Computed values

compound & symmetry & system & lab value & method & result \\
\hline
CaTiPb2O6 & P4mm & - & - & DFT-r2SCAN & atomic volume 14.1 A^3/atom \\
triclinic C14H12N2Te4 & No. 2 & P = 2 GPa & - & r²SCAN+D3(BJ) & atomic volume 11.5 A^3/atom \\
ZnCN2 & R-3m & -2% uniaxial strain along [1-100] & unstrained ZnCN2 (I-42d): volume 13.16 Å³/atom (293 K, diffraction) & rev-vdW-DF2 & atomic volume 10.6 A^3/atom \\
hexagonal CaH6LuNa & No. 174 & (11-20)-plane biaxial strain: +1.6% & - & optB86b-vdW & strain energy per atom 1.792 meV per atom; half-trace of the in-plane stress tensor (compression negative) 1.865 GPa \\
monoclinic Cd2K2PbTe4 & No. 12 & [100] axis strained uniaxially by +2% & - & DFT-PBEsol & atomic volume 34.7 A^3/atom \\
9R-BaGeO3 & R-3m & - & - & BLYP & c13 27.30 GPa; c33 240.2 GPa; c44 35.11 GPa; Poisson's ratio from the Hill-averaged bulk and shear moduli 0.253; v_L (polycrystal) 5.299 km s⁻¹; transverse elastic wave velocity in the polycrystal 3.046 km s⁻¹ \\
tetragonal Ce2Pt4Sn3Zn & No. 115 & (110)-plane biaxial strain: -0.75% & - & PET-OMat-S (machine-learned potential) & strain energy per atom -0.023 meV per atom; half-trace of the in-plane stress tensor (compression negative) -0.004 GPa \\
InSb & Cmcm & -0.5% biaxial strain in the (010) plane & - & DFT-PBEsol & average DOS within approximately ±0.4 eV of the Fermi level 0.378 states/eV per atom; strain energy per atom 0.510 meV per atom; half-trace of the in-plane stress tensor (compression negative) -0.505 GPa \\
Mg2HgS2Te & Cm & - & - & DFT-PBEsol & m_e* 0.16 m_e \\
tetragonal ordered Ba0.75Sr0.25Mg & No. 123 & uniaxial ε_[001] = +3%, ε_⊥ = 0 & - & DFT-r2SCAN & ⟨d_NN⟩ 3.760 Å; minimum first-shell coordination distance d_min of Ba 3.817 Å; longest center-to-vertex distance in the Ba coordination polyhedron 4.510 Å \\
tetragonal Cu2MoPt3 & No. 123 & (001)-plane biaxial strain: -0.5% & - & EAM (force field) & atomic volume 13.8 A^3/atom \\
orthorhombic Ga2HfNi & No. 63 & - & - & DFT-PBEsol & average DOS within approximately ±0.2 eV of the Fermi level 0.449 states/eV per atom; Voigt–Reuss–Hill shear modulus 76.40 GPa; E_VRH 196.2 GPa; Poisson's ratio from the Hill-averaged bulk and shear moduli 0.284; v_L (polycrystal) 4.900 km s⁻¹; transverse elastic wave velocity in the polycrystal 2.689 km s⁻¹ \\